Computed values

crystal, symmetry, case, method, remark, result, lab value
tetragonal lithium indium oxide, -, at 10 GPa, rSCAN, -, electron effective mass m* 0.34 m_0, -
orthorhombic TaNb3O8, Pmmm, +1.5% biaxial strain in the (001) plane, r2SCAN+rVV10, -, density of electronic states g(E) within roughly 0.4 eV on either side of the Fermi level 0.460 states/eV per atom, -
tetragonal RbPbI2Br, P4/mmm, at 1.5 GPa, r2SCAN+D3(BJ), -, computed smallest valence-to-conduction band gap at the same k-point 1.436 eV, -
tetragonal LiVO2, I41/amd, +1.2% uniaxial strain along [110], DFT-PBE, -, magnetization M 0.00 μB/atom, -
tetragonal CoNi2Al3, P4/mmm, +2% biaxial strain in the (001) plane, DFT-PBEsol, -, a 2.914 Å; unit cell dimension c 16.76 Å; density 6.000 g/cm³; average nearest-neighbor distance ⟨dNN⟩ 2.484 Å; shortest Al nearest-neighbour distance 2.468 Å; distance from aluminum to the furthest atom in its first coordination sphere 2.914 Å, -
L10 PtZn, P4/mmm, at 9 GPa, PBE+SOC, -, density of electronic states g(E) within roughly 0.2 eV on either side of the Fermi level 0.217 states/eV per atom; average Fermi velocity 11.02 10⁵ m/s, -
moissanite-6H (silicon carbide), -, started as P63mc (form 2), PET-OMAD-S (machine-learned potential), -, cell volume per atom 10.3 Å³/atom, "volume = 10.36 Å³/atom (6-layer polytype, diffraction)"
orthorhombic Mn2PtNi5, Pmmm, -1% uniaxial strain along [100], WC, -, magnetization M 1.10 μB/atom, -
trigonal Al3SbAs2, P3m1, -, MACE-MPA-0 (machine-learned potential), -, cell volume per atom 25.2 Å³/atom, -
rhombohedral CdZnS2, R3m, -, DFT-PBEsol, -, a 3.941 Å; unit cell dimension c 19.56 Å; density 4.581 g/cm³; average nearest-neighbor distance ⟨dNN⟩ 2.371 Å, -
rhombohedral Mn4SiGe3, R3, -, PET-OMat-S (machine-learned potential), -, ΔHf -0.21 eV per atom, -
trigonal LuCu2InO4, P-3m1, -, DFT-PBEsol, -, cell volume per atom 14.2 Å³/atom, -
orthorhombic iron diselenide, -, -1.5% uniaxial strain along [001], DFT-PBE, doubtful, a 4.836 Å; cell parameter along the b axis 5.796 Å; unit cell dimension c 3.552 Å; density 7.132 g/cm³; average nearest-neighbor distance ⟨dNN⟩ 2.371 Å; shortest Fe nearest-neighbour distance 2.371 Å, "FeSe2 (Pnnm): a = 4.783, b = 5.777, c = 3.579 Å (50 K, diffraction, on the paper's own axes); unstrained FeSe2 (Pnnm): density = 7.134 g/cm³ (300 K)"
tetragonal Rb2Ca2AsSb, P4mm, +1.5% biaxial strain in the (001) plane, DFT-PBEsol, -, lowest zone-center optical phonon frequency (negative if imaginary) 38.67 cm^-1, -
trigonal InAl5N6, P3m1, +3.6% shear strain between [0001] and [11-20], MACE-MPA-0 (machine-learned potential), -, energy relative to the unstrained structure 3.353 meV/atom; shear stress σs 2.618 GPa, -
Pt2Si, P63/mmc, at 16 GPa, r2SCAN+rVV10, -, cell volume per atom 13.7 Å³/atom, Pt2Si (I4/mmm) at ambient pressure: volume = 15.49 Å³/atom (diffraction)